Calculated properties

compound & symmetry & system & experiment & theory & remark & result \\
\hline
intermetallic SrCdAg$_{5}$ & I$\bar{4}$m2, no. 119 & - & - & PBEsol & without LO-TO splitting & maximum zone-center phonon frequency (no LO-TO splitting) 194 cm⁻¹ \\
MgCdZn4Se2Te4 & C222 & - & - & r2SCAN & - & conduction-band effective mass 0.13 m0 \\
Hg$_{2}$Mg$_{3}$Se$_{3}$Te$_{2}$ & Cm, no. 8 & - & - & GW (G0W0@PBEsol) & - & calculated energy gap 1.1 eV \\
CsIO$_{4}$ & I4$_{1}$/amd, no. 141 & - & CsIO4 (Pnma): volume = 21.20 Å³/atom (diffraction) & r2SCAN & - & cell volume per atom 22 Å^3/atom \\
Ta2Nb2V2AsP5 & Cm & - & - & vdW-DF3-opt2 & doubtful: it includes the strain energy of another functional's geometry & formation energy referenced to the Cm phases of Ta$_{2}$Nb$_{4}$AsP$_{5}$ and Ta$_{2}$V$_{4}$AsP$_{5}$ 13.22 meV per atom \\
hexagonal CdS & - & +1.5% biaxial strain in the (11-20) plane, other dimensions held & - & MACE-MPA-0 (machine-learned potential) & - & ΔE vs. the undeformed cell 4.100 meV per atom; mean in-plane stress σ$_{∥}$ (positive = tensile) 1.618 GPa \\
scandium niobium phosphide (ScNbP$_{2}$) & R3m, no. 160 & - & - & r2SCAN & - & cell volume per atom 17 Å^3/atom \\
Ge$_{3}$Si & P$\bar{4}$m2, no. 115 & -1.5% uniaxial strain along [001] & - & PBEsol & - & calculated energy gap 0.2 eV \\
intermetallic CrRu$_{5}$ & Cmmm, no. 65 & - & - & PET-OMat-S (machine-learned potential) & without LO-TO splitting & maximum zone-center phonon frequency (no LO-TO splitting) 229 cm⁻¹ \\
lead selenide (PbSe$_{2}$) & Pa$\bar{3}$, no. 205 & +2.4% biaxial strain in the (111) plane & - & SevenNet-0 (machine-learned potential) & - & cell volume per atom 33 Å^3/atom \\
potassium lead iridium hydride (KPbIrH$_{6}$) & P3m1, no. 156 & - & - & HSE06+BSE & - & binding energy E$_{bind}$ of the lowest momentum-direct exciton 0.517 eV; photon energy of the first optically allowed exciton resonance 2.572 eV \\
intermetallic TiV$_{2}$Ir & F$\bar{4}$3m, no. 216 & - & - & SevenNet-0 (machine-learned potential) & - & longitudinal sound speed in the polycrystalline material 5.062 km s⁻¹; transverse sound velocity v$_{t}$ of the polycrystalline aggregate 1.778 km s⁻¹; Debye temperature (elastic) 247.9 K \\
Ba$_{3}$N$_{2}$OZn & P4/mmm, no. 123 & - & - & PBEsol & - & calculated energy gap 0.3 eV \\
V4N2AsSb & P-6m2 & on the lattice of Ti4N2AsSb & - & mBEEF & - & calculated energy gap 0.0 eV \\
Sc3Pd2Zn & P4/mmm & - & - & optB88-vdW & - & E$_{form}$ -0.8 eV atom⁻¹ \\
lead bismuth oxide (Pb$_{4}$Bi$_{2}$O) & I4/mmm, no. 139 & on the lattice of Ca4Bi2O & - & r2SCAN & without LO-TO splitting & maximum zone-center phonon frequency (no LO-TO splitting) 196 cm⁻¹ \\
Na$_{2}$S$_{2}$Se$_{2}$SiZn & Fmm2, no. 42 & +2.4% biaxial strain in the (010) plane & - & WC & - & ΔE vs. the undeformed cell 7.544 meV per atom; mean in-plane stress σ$_{∥}$ (positive = tensile) 2.053 GPa \\
15R-SZn & R3m, no. 160 & +2.4% uniaxial strain along [11-20] & unstrained SZn (sphalerite, F-43m): band gap = 3.54 eV (298 K) & HSE06 & - & calculated lowest direct bandgap 3.344 eV \\
calcium tin lead selenide (Ca$_{3}$SnPb$_{2}$Se$_{6}$) & C2/m, no. 12 & - & - & PBEsol & - & cell volume per atom 27 Å^3/atom \\
cesium lead thallium chloride (CsPbTlCl$_{6}$) & P312, no. 149 & +1% biaxial strain in the (11-20) plane & - & LDA & doubtful: it relaxed to a cell whose proportions differ from the given one's by over 8% & cell volume per atom 34 Å^3/atom \\
AsClSe & P3m1, no. 156 & - & - & LDA & without LO-TO splitting & maximum zone-center phonon frequency (no LO-TO splitting) 281 cm⁻¹ \\
cesium tin antimonide (CsSnSb) & R3m, no. 160 & - & - & PBEsol & - & bulk modulus B 23 GPa \\
Br$_{3}$Cl$_{4}$Hf$_{2}$I & P1, no. 1 & - & - & HSEsol & doubtful: it includes the strain energy of another functional's geometry & formation energy referenced to the P2/c phases of HfCl$_{2}$Br$_{2}$ and HfCl$_{2}$I$_{2}$ 0.743 meV per atom \\
rubidium calcium iridium hydride (RbCaIrH$_{6}$) & F$\bar{4}$3m, no. 216 & - & - & PBEsol & without LO-TO splitting & maximum zone-center phonon frequency (no LO-TO splitting) 2007 cm⁻¹ \\